crystal  symmetry  system  method  remark  volume [Å³/atom]  observed
double perovskite MgGd2TiO6  -  -  PBE+U  -  11.9  -
TiMn3Ag2O8  No. 36  -  PBE+U  -  12.2  -
NbW2IrO8  No. 65  -  DFT-PBE  -  11.5  -
PtNiGe2  No. 11  -1.5% (001) biaxial strain  optB88-vdW  -  15.5  -
Hg7SeSTe5  No. 8  +1.5% (001) biaxial strain  Stillinger-Weber (force field)  -  32.0  -
ZrMoN2  No. 164  -  DFT-PBEsol  -  10.8  -
beta-NiZn  No. 221  -2.4% strain applied along the [001] axis  DFT-PBEsol  -  11.5  unstrained NiZn (Pm-3m): volume = 12.30 Å³/atom (diffraction)
YCu2Ge2  No. 139  -  DFT (LDA)  -  15.9  -
Tb2GdNi9In6  No. 189  -  PBE+U  -  17.6  -
spinel MgRh2O4  No. 227  -  MACE-MPA-0 (machine-learned potential)  -  11.6  volume = 11.08 Å³/atom (diffraction)
MgHg2S2Se  No. 156  -  DFT (LDA)  -  24.8  -
Hf2PdH2  I4/mmm  -1.5% biaxial strain in the (001) plane  SevenNet-l3i5 (machine-learned potential)  -  12.6  -
Mg6S5Se  No. 156  +1% (10-10) biaxial strain  SevenNet-0 (machine-learned potential)  -  24.0  -
CdHgTe2  R3m  -  DFT-PBEsol  -  34.2  -
ordered ZrSi0.5Ge0.5O4  No. 82  -  rigid-ion Morse (force field)  -  10.2  -
PbSiCSn  No. 156  -  DFT-PBE  -  23.0  -
K2ZrWO6  No. 123  under 9 GPa  DFT-PBEsol  -  12.6  -
ordered Sn0.5Si0.5O2  No. 14  under 4 GPa  PET-MAD-S 1.6 (machine-learned potential)  -  9.6  -
AuIn2Sb2  No. 164  under 1 GPa  DFT-PBE  doubtful: the cells may differ in a second way, such as a distortion that only some of them made, so their differences needn't come from the stated change  25.1  -
stishovite (silica)  -  -  WC  -  7.9  volume = 7.75 Å³/atom (diffraction)
Cu  Fd-3m  -  EAM (force field)  -  12.7  Cu (Fm-3m): volume = 11.81 Å³/atom (diffraction)
BiTe  P-3m1  -  rev-vdW-DF2  -  34.9  volume = 33.89 Å³/atom (diffraction)
PbSnSSe  No. 25  -  DFT-PBE  -  28.2  -
ordered Pt3Ga0.5Al0.5  No. 123  under 1.5 GPa  MACE-MPA-0 (machine-learned potential)  -  15.1  -